Calculated properties

## hexagonal SmPdTl [P-62m]
PBE results
energy of formation: -0.6 eV per atom

## arsenopyrite-type FeSbS
PBE results
bulk modulus: 121 GPa

## tetragonal MgNi2H3 [I4/mmm]
PBE results
bulk modulus: 124 GPa

## orthorhombic Cs5Co2O6(O2) [Immm]
r2SCAN+U results
net moment: 0.0 μB per atom

## Li2RuCdSn [R3m]
r2SCAN+rVV10 results
density: 6.90 g/cm³
energy above competing phases: 141 meV/atom
cohesive energy: 3.10 eV/atom
states at Fermi level: 0.38 per eV per atom

## LuFe4Hf3O12 [P1]
r2SCAN+U results
calculated band gap: 1.7 eV

## hexagonal YTe [P6_3/mmc]
PBE results
density: 6.11 g/cm³
cohesive energy: 4.66 eV/atom
states at Fermi level: 0.42 per eV per atom

## trirutile LiMgFeF6 [P4_2nm]
r2SCAN+U results
volume: 11 Å³ per atom

## orthorhombic Na2AuBi [Cmcm]
HSE06 results
calculated band gap: 0.6 eV

## tetragonal KFe2As2 [I4/mmm]
PBE results
volume: 21 Å³ per atom

## orthorhombic BiAlSe3 [Ama2]
r2SCAN+rVV10 results
density: 5.38 g/cm³
energy above competing phases: 32 meV/atom
cohesive energy: 3.56 eV/atom

## monoclinic IrOF2 [C2/c]
r²SCAN results
calculated band gap: 0.0 eV

## CrTiF5 [C2/c]
r2SCAN+rVV10 results
calculated least direct gap: 0.93 eV

## tetragonal Li2Au4S3 [I-42m]
HSE06 results
calculated least direct gap: 2.20 eV

## hexagonal ZrRh6Si3P [P-6m2]
r²SCAN results
net moment: 0.0 μB per atom

## RbFeVO4 [I-4]
r2SCAN+rVV10 results
net moment: 0.0 μB per atom

## Ba4As3 [I-43d]
r2SCAN+rVV10 results
density: 5.28 g/cm³
energy above competing phases: 42 meV/atom
cohesive energy: 3.91 eV/atom
states at Fermi level: 1.16 per eV per atom

## Co6AlGe6 [P6/mmm]
PBE results
calculated band gap: 0.0 eV

## monoclinic Gd2SiO5 [P2_1/c]
r²SCAN results
largest atomic moment: 6.87 μB
magnetisation: 0.00 T
lead of parallel spins over the best other order: -2 meV per magnetic atom

## tetragonal SrPbV2O6 [I4mm]
r2SCAN+U results
energy of formation: -2.5 eV per atom

## orthorhombic EuAuIn4 [Cmcm]
r²SCAN results
volume: 25 Å³ per atom
observed: volume = 24.70 Å³/atom (296 K, diffraction)

## hexagonal Ca2CuZn2P3 [P6_3/mmc], gap: HSE06, wavelength: 589, thickness: 500
r²SCAN results
calculated Kane energy of the transition across the least direct gap: 0.00 eV

## tetragonal Ta4Rh5Sb5 [I-4]
r²SCAN results
net moment: 0.0 μB per atom

## tetragonal PdAgCd2 [P4/mmm]
r²SCAN results
net moment: 0.0 μB per atom